DFT results

| compound | space group | system | theory | remark | result | expt. |
|---|---|---|---|---|---|---|
| half-Heusler MnPtSn | F-43m | - | MS2 | - | m_spin(Mn) 3.98 Bohr magnetons | ordered moment 3.52 μB (cubic half-Heusler, for Mn, 2 K, powder neutron diffraction) |
| α-CdSO4 | - | - | MS2 | - | theoretical smallest direct gap 3.93 eV | - |
| Tl2Te3 (thallium telluride) | Cc | - | DFT (PBE) | - | theoretical electronic band gap 0.47 eV | Tl2Te3 (C2/c): band gap 0.68 eV |
| A15 V3Sn | Pm-3n | - | optB86b-vdW | - | m_spin(V) 0.00 Bohr magnetons | - |
| 211 MAX phase Ta2AlC | - | - | BLYP | without LO-TO splitting | top zone-centre optical mode 617 cm^-1 | - |
| LuCo3B2 (lutetium cobalt boride) | P6/mmm | - | B3LYP | - | ΔEf -0.29 eV per atom | - |
| rock-salt BaSe | Fm-3m | - | r2SCAN0 | - | lattice parameter a 6.637 angstrom | a = 6.6 Å |
| Ce-Sn compound CeSn3 | Pm-3m | - | optB88-vdW | - | ΔEf -0.54 eV per atom | formation enthalpy -234.4 kJ/mol (powder, direct calorimetry) |
| tetragonal BiOI | - | structure from r2SCAN with the rVV10 vdW correction | TASK | - | theoretical smallest direct gap 2.87 eV | smallest direct gap 1.94 eV (298 K, optical absorption) |
| zircon-type YAsO4 | I41/amd | - | RPBE | - | volume 13.9 Å^3/atom | volume 12.40 Å³/atom (diffraction) |
| rhombohedral AgTaO3 | R3c | - | rev-vdW-DF2 | - | volume 12.2 Å^3/atom | volume 12.10 Å³/atom (diffraction) |
| schreibersite (Fe3P) | - | - | RPBE | - | ΔEf -0.32 eV per atom | formation enthalpy -164 kJ/mol (298 K) |
| w-InN | - | - | DFT-LDA | without LO-TO splitting | top zone-centre optical mode 579 cm^-1 | InN (F-43m): highest zone-centre phonon 457 cm⁻¹ (film, Raman scattering) |
| BiSeI | Pnma | structure from r2SCAN with the rVV10 vdW correction | G0W0 from r2SCAN | - | theoretical smallest direct gap 2.39 eV | BiSeI (Pnma): smallest direct gap 1.39 eV (film, room-temperature photoluminescence peak) |
| GdN (gadolinium nitride) | Fm-3m | - | DFT (r2SCAN) | - | m_spin(Gd) 6.90 Bohr magnetons | GdN (Fm-3m): ordered moment 7 μB (film, 79.4 nm, for Gd, SQUID saturation magnetisation) |
| rutile SnO2 | P42/mnm | - | AM05 | - | shear modulus (isotropic average) 89.3 GPa; E (polycrystalline average) 231 GPa; polycrystalline Poisson's ratio ν 0.294; C11 227 GPa; C12 154 GPa; C13 140 GPa | shear modulus 98 GPa (polycrystal, 293 K), Young's modulus 263 GPa (298 K), Poisson's ratio 0.29 (single crystal, Voigt-Reuss-Hill average of ultrasonic elastic constants), C11 261.7 GPa (single crystal), C12 177.2 GPa (cassiterite (rutile structure), 298 K), C13 155.5 GPa (single crystal) |
| wurtzite AlN | P63mc | r²SCAN-relaxed geometry | TASK | - | theoretical smallest direct gap 5.89 eV | band gap 5.9 eV (wurtzite, 300 K) |
| L21 Ni2MnIn | - | - | DFT (r2SCAN) | - | ΔEf -0.21 eV per atom | formation enthalpy -98 kJ/mol, or -0.254 eV per atom (give or take 0.021, by direct reaction calorimetry) |
| EuZn2P2 (europium zinc phosphide) | P-3m1 | - | vdW-DF3-opt2 | - | ΔEf -0.76 eV per atom | - |
| NaCeP2Se6 | P21/c | on the r2SCAN+rVV10 structure | r2SCAN0 | - | theoretical electronic band gap 3.82 eV | - |
| GaF3 | R-3c | - | DFT (PBE) | - | lattice parameter a 5.114 angstrom; unit-cell parameter c 13.256 angstrom | a = 5.012, c = 12.99 Å (293 K, diffraction) |
| dimorphite (As4S3) | Pnma | - | PBE0 | it relaxed far from the starting structure | theoretical electronic band gap 3.98 eV | - |
| CdP4 (cadmium phosphide) | P21/c | - | r2SCAN+D3 | - | ΔEf -0.14 eV per atom | - |
| MnV2O4 (manganese vanadium oxide) | Fd-3m | - | hybrid DFT (HSE06) | - | net spin moment 0.43 μ_B/atom | saturation moment per atom 0.3 μB (spinel) |
| calcite-type FeCO3 | - | - | PBEsol, Reuss's bound at 300 K, on the crystal relaxed again in that | - | bulk elastic modulus 110 GPa | bulk modulus 117 GPa (siderite, 300 K) |
| AlCl3 (aluminum chloride) | C2/m | - | hybrid DFT (HSE06) | - | volume 26.5 Å^3/atom | volume 22.09 Å³/atom (diffraction) |
| InVO4 | Cmcm | - | rVV10, Reuss's bound, as under hydrostatic pressure | - | bulk elastic modulus 71 GPa | bulk modulus 69 GPa (CrVO4-type) |
| LaVI5O16 | P21/c | - | PBE+D3 | - | lattice parameter a 7.487 angstrom; b lattice parameter 18.158 angstrom; unit-cell parameter c 12.595 angstrom; β 124.31 ° | - |
| MoPt2-type VPt2 | - | - | revPBE | - | net spin moment 0.00 μ_B/atom | - |
| tetragonal Mn2Sb | - | - | PET-OMat (a learned potential that was trained on PBE), at its own relaxed structure and not DFT's | - | volume 16.8 Å^3/atom | volume 18.17 Å³/atom (diffraction) |
| Cd4P2I3 | Pbca | - | SCAN | - | ΔEf -0.41 eV per atom | - |
| skutterudite CoAs3 | - | - | PBE+D3 | - | C33 265 GPa; C44 81.5 GPa; C66 81.5 GPa | - |